compound; space group; case; method; remark; computed bandgap [eV]; observed
Li2Ca2PAs; Pmm2; -; PBE; -; 0.3; -
Ba2ZrPbO6; P4/mmm, #123; keeping the Ba2TiPbO6 lattice; HSEsol; -; 1.8; -
ordered Mg0.25Cd0.5Zn0.25S; Cm, #8; keeping the MgCd2ZnSe4 lattice; HSE06@PBE; -; 2.2; -
CuAu-ordered AlGaAs2; P-4m2; -3% biaxial strain in the (110) plane; HSE06; -; 1.7; -
BN; F-43m, #216; -; GW (G0W0@PBE); -; 6.1; band gap = 6.0 eV (cubic)
InAlO3; P63/mmc, #194; under biaxial strain of +1.5% in the (0001) plane, other dimensions fixed; LAK; -; 2.9; -
ZrSnSSe3; P3m1; -; GW (G0W0@PBE); -; 1.2; -
Ge2BiSbTe5; Cm, #8; -2.25% equibiaxial strain in (001); vdW-DF-cx; -; 0.2; -
GeBiSb3S7; P3m1, #156; -; r2SCAN; -; 0.5; -
polar orthorhombic ZrO2; -; +1.6% axial strain in the [001] direction; BLYP; -; 3.8; unstrained ZrO2 (phase not stated): band gap = 5.8 eV (indirect)
CuAu-ordered GaP0.5As0.5; -; -0.5% equibiaxial strain in (001); r2SCAN+rVV10; -; 1.6; unstrained GaP0.5As0.5 (alloy, F-43m): band gap = 2.0 eV (300 K)
WSnTe4; P3m1; -; LAK; -; 0.0; -
Sc3GaO6; R3, #146; -; GLLB-SC; -; 7.7; -
W4Re; R-3m, #166; -; PBEsol; -; 0.0; -
α-Hg2MoO4; C2/c; -; GLLB-SC; -; 2.6; -
ordered Ga1.5Al0.5O3; Cm, #8; +3% equibiaxial strain in (001); HSE06@PBE; -; 4.0; Ga1.5Al0.5O3 (alloy, monoclinic beta, C2/m): band gap = 5.15 eV (film, XPS energy loss onset)
cubic perovskite BaRuO3; Pm-3m, #221; 8 GPa; HSEsol; -; 0.0; -
Co2Ag2AlAs; P3m1, #156; +4.5% axial strain in the [0001] direction; rSCAN; -; 0.0; -
TiVSi4; P2/c, #13; -; LDA; -; 0.0; -
CsKTeCl6; F-43m, #216; +4.5% equibiaxial strain in (111); WC; -; 2.7; -
AgAsO2; C2, #5; +1% axial strain in the [001] direction; HSE06@PBE; -; 3.6; -
PdZnAl4; I422, #97; -; LDA; -; 0.0; -
Ti2NbCo8Cu; Pmm2, #25; under biaxial strain of +2% in the (001) plane, other dimensions fixed; LDA; -; 0.0; -
ZrSiC2; P63mc, #186; -; HSEsol; -; 1.5; -
GaN; -; isolated sheet; PBEsol; -; 2.0; -
CoZnOS; P3m1; -; PBE+U; -; 0.4; -
ordered BTa0.5Nb0.5O4; I-4m2, #119; +1% axial strain in the [110] direction; LAK; -; 3.6; -
SnBi2Sb2Te7; P-3m1, #164; 1.5 GPa; PBE+D3(BJ); doubtful: the gap is so narrow that the bands may be crossed or inverted; 0.1; -
NiCuAl; I4mm; -1% biaxial strain in the (100) plane; LDA (VWN); -; 0.0; -
ordered In0.5Ga0.5SbN2; P3m1, #156; -; r2SCAN+rVV10; -; 0.0; -
Co2AuIn2; P3m1; -; PBEsol; -; 0.0; -
RbKTiCl6; F-43m, #216; uniaxial [001] strain of +1%, laterally clamped; PBE; -; 2.1; -